Simulation summary

Ag3Al5 (P-6m2, no. 187); r2SCAN (remark: doubtful); density of states within about 0.2 eV of the Fermi level: 0.318 states/eV per atom
CaMgIn2I6 (Pm, no. 6); rVV10; bulk modulus: 18 GPa
Al2B2NAs3 (Cm, no. 8); PBEsol; density of states within about 0.2 eV of the Fermi level: 0.191 states/eV per atom
Sn2S3 (R-3m, no. 166); HSE06; calculated band gap: 0.00 eV; vs experiment: Sn2S3 (Pnma): band gap 1.1 eV (single crystal, XPS and inverse photoemission)
Ca3CdO4 (Pmmm, no. 47), (001)-plane biaxial strain: -1%; r2SCAN; energy relative to the unstrained cell: 2.135 meV/atom; mean in-plane stress, positive in tension: -2.555 GPa
SrInAlGe2 (P3m1, no. 156); rev-vdW-DF2; volume: 25.7 Å³/atom
SrPt3Ag2 (P6/mmm, no. 191); r2SCAN; energy of formation: -0.47 eV/atom
Ga3AlBSb5 (Imm2); PBEsol; shear modulus (Hill average): 32.81 GPa; Young's modulus (Hill average): 82.97 GPa; Poisson's ratio (Hill average): 0.264; Vickers hardness (empirical estimate): 4.954 GPa; longitudinal speed of sound in a polycrystal: 4.362 km/s; transverse speed of sound in a polycrystal: 2.469 km/s